Computed values

Measurements on AgGaTe2 (I-42d) at ambient pressure find a volume of 29.51 Å³/atom (diffraction). Within HSE06, chalcopyrite silver gallium ditelluride (pressure: 2 GPa) is found to have a volume of 29.6 Å³ per atom.

Within AM05, Sn2Pb3Si3 (Amm2) is found to have a volume of 31.5 Å³ per atom.

Bi2Sb2S3 (R-3m) was studied in vdW-DF3-opt2, where its volume equals 27.3 Å³ per atom.

ruthenium monoboride (P-6m2) was studied in rSCAN, where its volume equals 10.1 Å³ per atom.

Pt2Mg3 (P-3m1) was studied in HSE12s, where its volume equals 18.4 Å³ per atom.

C14H4Te12 (P-1) (at 1.5 GPa) was studied in rVV10, where its volume equals 19.5 Å³ per atom.

Within r²SCAN, V4Mo3Ru2 (P-3m1) is found to have a volume of 14.1 Å³ per atom.

AgSn2InTe4 (Cmmm) was studied in r²SCAN, where its volume equals 29.5 Å³ per atom.